Compound, Symmetry, Functional, Longitudinal elastic wave velocity of the polycrystalline aggregate [km s⁻¹], Polycrystalline transverse sound velocity [km s⁻¹], θD from the elastic constants Cij [K], experimental value
AlGeO3, P-31m, "r2SCAN, from the elastic constants", 7.69, 4.28, 608, -
As2Hf, Pnma, "r2SCAN, from the elastic constants", 4.89, 2.89, 358, -
N4WZn3, Pmn21, "r2SCAN, from the elastic constants", 5.81, 2.99, 433, -
Ba2O6SrW, C2/m, "r2SCAN, from the elastic constants", 4.94, 2.37, 310, -
N26PY27, Fm-3m, "r2SCAN, from the elastic constants", 7.54, 4.62, 616, -
F5FeK2, C2/m, "r2SCAN+U, from the elastic constants", 4.69, 2.66, 357, -
ordered ScTe0.75Se0.25, Cmmm, "r2SCAN+rVV10, from the elastic constants", 4.63, 2.48, 275, -
GeSbZr, P4/nmm, "r2SCAN, from the elastic constants", 5.31, 3.25, 385, -
InPd2Sr2, C2/c, "r2SCAN+rVV10, from the elastic constants", 3.70, 1.94, 219, -
La8YSc7O24, P-1, "r2SCAN, from the elastic constants", 6.85, 3.75, 522, -
Li2Mg3Si2, R3m, "r2SCAN+rVV10, from the elastic constants", 7.75, 4.90, 605, -
Mo15O48TeY16, P-1, "r2SCAN+U, from the elastic constants", 6.49, 3.24, 465, -
Nb2Se, P4/nmm, "r2SCAN+rVV10, from the elastic constants", 4.34, 2.47, 283, -
N5Nb4, I4/m, "r2SCAN+rVV10, from the elastic constants", 8.51, 4.89, 716, -
elpasolite Cl6Cs2LaLi, -, "r2SCAN+rVV10, from the elastic constants", 3.44, 1.89, 202, -
GdMnAl4, Pmma, "r2SCAN, from the elastic constants", 5.90, 3.62, 455, -
CaGaN, P4/nmm, "r2SCAN+rVV10, from the elastic constants", 6.17, 3.70, 484, -
Ge2O6Sn, C2/c, "r2SCAN, from the elastic constants", 5.38, 3.18, 441, -
Cu16CdFe7Sn8Se32, I-42m, "r2SCAN, from the elastic constants", 4.14, 2.08, 241, -
RbAuBi2, P2/m, "r2SCAN+rVV10, from the elastic constants", 1.97, 1.02, 92, -
Tb2Ta3Si4, P21/c, "r2SCAN, from the elastic constants", 5.46, 3.26, 411, -
MgIn2S4, C2/m, "r2SCAN+rVV10, from the elastic constants", 4.96, 2.90, 344, -
Mo16Ni31Sn, Fmm2, "r2SCAN, from the elastic constants", 6.19, 3.11, 443, -
Cr3Si-type Nb3Sb, -, "r2SCAN, from the elastic constants", 5.73, 3.10, 389, Debye temperature 345 K (by calorimetry)